Calculated properties

[GFN1-xTB (tight binding)] trigonal ordered In0.5Ga0.5N (P3m1), ε_biax = +2.4% in the (0001) plane: average volume per atom = 15.4 Å³/atom
[LDA] hexagonal CaPd5 (P6/mmm), using the SrPd5 cell parameters: DOS within ~0.2 eV of EF = 0.864 states/eV per atom
[GGA-PBEsol] monoclinic RhCo2 (C2/m), -2% axial strain in the [010] direction: DOS within ~0.2 eV of EF = 1.464 states/eV per atom, spin polarization near the Fermi level = -18.49 %, largest atomic spin magnetic moment = 1.701 μ_B, E(ε) − E(0) = 5.038 meV per atom, axial stress under uniaxial loading (tensile positive) = -7.096 GPa
[GGA-PBEsol] rhombohedral Y2Sc2InN5 (R3m), -2.25% axial strain in the [0001] direction: calculated band-gap energy = 0.49 eV
[r²SCAN+rVV10] orthorhombic AlBNP (Pmm2) (remark: doubtful: the gap is so narrow that the bands may be crossed or inverted): calculated band-gap energy = 0.05 eV
[rSCAN] trigonal PbSi2C2Sn (P3m1) (remark: doubtful): DOS within ~0.4 eV of EF = 0.233 states/eV per atom
[PBEsol+D3(BJ)] ZnSiN2 (P-6m2): DOS within ~0.2 eV of EF = 0.373 states/eV per atom
[HSE06] tetragonal Cd2ZnSe3 (I-4m2): calculated minimum direct band gap = 1.774 eV; vs experiment: Cd2ZnSe3 (alloy, P63mc): band gap = 1.99 eV (295 K, photoluminescence)
[GGA-PBEsol] trigonal Mo7CrN8 (P3m1) (remark: doubtful: the average over energy may be far from the value at the Fermi level itself, and can even change the other way): DOS within ~0.4 eV of EF = 0.437 states/eV per atom
[TPSS] tetragonal ordered Mg0.25Zn0.75O (I-42m): calculated minimum direct band gap = 1.345 eV; vs experiment: Mg0.25Zn0.75O (alloy, wurtzite, P63mc): band gap = 3.8 eV (film, 300 K, optical absorption)
[PET-OMAD-S (machine-learned potential)] tetragonal TiHfCN (P4/mmm), -0.8% axial strain in the [001] direction: E(ε) − E(0) = 1.217 meV per atom, axial stress under uniaxial loading (tensile positive) = -4.641 GPa
[PBE0] wurtzite BP (P63mc), +1% biaxial strain in the (0001) plane: calculated band-gap energy = 2.62 eV; vs experiment: unstrained BP (F-43m): band gap = 2.0 eV (300 K)
[MS2] cubic perovskite CsPbCl3: electron band mass = 0.28 m_e
[revPBE] orthorhombic ordered Sn0.25Si0.75C (Amm2): reciprocal of the direction-averaged inverse hole effective mass = 0.453 m_e
[GGA-PBE] vacancy-ordered double perovskite Cs2PbCl6, [111] axis strained by +2.25%, remaining dimensions unchanged: calculated band-gap energy = 1.43 eV
[LDA] orthorhombic ordered Hf0.25Zr0.75O2 (Pmm2), -1.2% axial strain in the [001] direction: calculated band-gap energy = 3.87 eV
[SevenNet-0 (machine-learned potential)] tetragonal HfTa2Nb2N5 (I4mm): lowest zone-center optical phonon frequency (negative if imaginary) = 50.54 1/cm
[HSE06] InS, freestanding sheet: calculated minimum direct band gap = 3.024 eV
[HSE03] As2STe2, freestanding sheet (remark: doubtful): CBM depth below vacuum = 5.17 eV
[GGA-PBE] tetragonal Ba2Hf2N3F3 (P-4m2): average volume per atom = 15.9 Å³/atom
[SCAN] hexagonal diamond Si (P63/mmc): vL (polycrystal) = 9.028 km s⁻¹, isotropic aggregate VS = 5.397 km s⁻¹, Debye characteristic temperature from elastic data = 655.5 K; vs experiment: Si (Fd-3m): longitudinal speed of sound = 9 km/s (293 K), transverse speed of sound = 5.84 km/s, Debye temperature = 645 K (compiled low-temperature limit)
[LDA] hexagonal CsInO2 (P63/mmc), at p = 16 GPa: average volume per atom = 14.3 Å³/atom
[GGA-PBE] hcp Ni (P63/mmc): structural energy difference ΔE relative to the fcc phase = 27.82 meV per atom, Poisson's ratio (Voigt–Reuss–Hill average) = 0.330, vL (polycrystal) = 5.735 km s⁻¹, isotropic aggregate VS = 2.892 km s⁻¹, Debye characteristic temperature from elastic data = 435.2 K; vs experiment: Ni (Fm-3m): Poisson's ratio = 0.312 (polycrystal, 293 K, soft), longitudinal speed of sound = 5700 m/s, or 5.7 km/s (293 K), transverse speed of sound = 2.96 km/s (polycrystal, 293 K), Debye temperature = 450 K (low-temperature value)
[GGA-PBE] orthorhombic Ba2ScTaO6 (Pmm2), ε_biax = -3% in the (010) plane: electron band mass = 0.43 m_e